First-principles data

Task: estimate the LDA result for NiAs-type molybdenum mononitride [P6<sub>3</sub>/mmc, no. 194] (under +1.8% shear between [11-20] and [1-100]).
Answer: density of states N(E) averaged over approximately E<sub>F</sub> ± 0.2 eV 0.450 states/eV per atom, average band velocity magnitude at E<sub>F</sub> 7.152 10⁵ m/s, energy difference ΔE with respect to the unstrained lattice 1.956 meV atom⁻¹ and stress in shear 3.602 GPa

Task: estimate the PBEsol result for Ge<sub>5</sub>C<sub>3</sub> [P-4m2, no. 115].
Answer: density of states N(E) averaged over approximately E<sub>F</sub> ± 0.2 eV 0.247 states/eV per atom

Q: What does N12 give for Pd<sub>2</sub>Mo [Cmcm, no. 63]?
A: The density of states N(E) averaged over approximately E<sub>F</sub> ± 0.2 eV is 0.580 states/eV per atom.

Task: estimate the PBEsol result for SnSc<sub>3</sub> [Pm-3m, no. 221] (using the Ti<sub>3</sub>Sn cell parameters).
Answer: density of states N(E) averaged over approximately E<sub>F</sub> ± 0.2 eV 1.396 states/eV per atom, average band velocity magnitude at E<sub>F</sub> 2.238 10⁵ m/s, isotropic shear modulus μ (Hill approximation) 60.73 GPa, polycrystalline Young's modulus (Hill) 161.0 GPa, single-crystal elastic constant C11 198.2 GPa and single-crystal elastic constant C12 131.8 GPa

Task: estimate the PBEsol result for Ti<sub>5</sub>Si [R32, no. 155] (pressurized to 2.5 GPa).
Answer: density of states N(E) averaged over approximately E<sub>F</sub> ± 0.2 eV 0.928 states/eV per atom

Task: estimate the WC result for AlB2-type chromium diboride [P6/mmm, no. 191].
Answer: density of states N(E) averaged over approximately E<sub>F</sub> ± 0.2 eV 0.746 states/eV per atom, average band velocity magnitude at E<sub>F</sub> 2.914 10⁵ m/s, electron spin polarization in an energy window around E<sub>F</sub> 41.89 % and largest local spin magnetic moment μ<sub>spin</sub> 1.132 Bohr magnetons
As measured, it has an ordered moment of 0.5 μB (for Cr, in a cycloidal order, by neutron scattering, on a very thin sample).

Task: estimate the r2SCAN result for CuCo<sub>3</sub>Nb<sub>2</sub> [R-3m, no. 166].
Answer: density of states N(E) averaged over approximately E<sub>F</sub> ± 0.2 eV 1.235 states/eV per atom

Task: estimate the PBEsol result for PdRh<sub>2</sub>Ir<sub>4</sub>Cr [P-4m2, no. 115].
Answer: density of states N(E) averaged over approximately E<sub>F</sub> ± 0.2 eV 1.004 states/eV per atom, electron spin polarization in an energy window around E<sub>F</sub> 7.17 % and largest local spin magnetic moment μ<sub>spin</sub> 0.767 Bohr magnetons